Computed values

ZrNb2B2 (Pmmn) (no spin) was studied in r2SCAN, where its heat of formation equals -0.65 eV atom⁻¹.
Within r2SCAN, TaLaBa$_2$O$_6$ (R$\bar{3}$, #148) is found to have a calculated lowest direct bandgap of 4.29 eV.
Within r2SCAN+U fit to orders, Monte Carlo, Ca2Mn3O8 (C2/m) (transition: Curie) is found to have a Curie temperature T$_C$ by total-energy mapping of 13 K.
TcOF2 (Cc) was studied in HSE06, where its calculated lowest direct bandgap equals 2.50 eV.
Within r2SCAN+rVV10, WO$_3$ (R3, #146) is found to have a crystal density of 7.40 g cm⁻³, a decomposition energy ΔE$_d$ (compound minus competing phases) of 12 meV/atom and an atomisation energy per atom of 6.56 eV atom⁻¹. In experiments on WO3 (P21/c), the cohesive energy is 2439.8 kJ/mol (standard enthalpy of atomisation at 298 K). In experiments on WO3 (monoclinic, P21/c), the density is 7.2 g/cm³.
V3Mo3SnSi (R3) was studied in PBE, where its K$_0$ equals 206 GPa.
Within r2SCAN, MnFeSn4 (P4/nbm) is found to have a crystal density of 8.08 g cm⁻³, a decomposition energy ΔE$_d$ (compound minus competing phases) of 83 meV/atom, an atomisation energy per atom of 3.42 eV atom⁻¹ and a N(E$_F$) of 0.48 per eV per atom.
Within DD-RSH-CAM, CaSiN2 (I-42d) is found to have a calculated energy band gap of 6.29 eV. Experiment gives CaSiN2 (Pbca) an optical gap of 4.5 eV (at an unstated temperature, by diffuse reflectance).
Within PBE, Ir$_3$Lu (Pm$\bar{3}$m, #221) is found to have a K$_0$ of 226 GPa.
Within r2SCAN, AuKTe$_2$ (P4/mbm, #127) is found to have a r2SCAN-calculated ε$_{inf}$ of 9.52.
WBeSi (Cmcm) was studied in r2SCAN, where its V/N equals 11.6 Å³ per atom.
Within HSE06, Ar2YInF6 (Fm-3m) is found to have a V/N of 16.1 Å³ per atom.